DFT results

CsPbF3 (R3c) / PBE0 / energy of formation -2.58 eV/atom
FeNaC2 (Amm2) / r²SCAN / energy of formation 0.44 eV/atom
lithium alanate (LiAlH4) (I-4) / r²SCAN / volume 15.4 Å³/atom; vs expt.: LiAlH4 (P21/c): volume = 11.47 Å³/atom (diffraction)
CdAgRbTe2 (I-4m2) / HSEsol / calculated band gap 1.64 eV
BiPtLaSb (P4/nmm) / r²SCAN / volume 27.1 Å³/atom
defect chalcopyrite cadmium aluminum selenide / HSE06 / calculated least direct gap 3.13 eV; vs expt.: band gap = 3.08 eV (13 K, optical energy gap)
NdBi2AuO4 (P4/mmm) / HSE06 (remark: 4f levels left out) / calculated least direct gap 1.26 eV
VAgCs2S4 (Fddd) / r²SCAN / energy of formation -1.17 eV/atom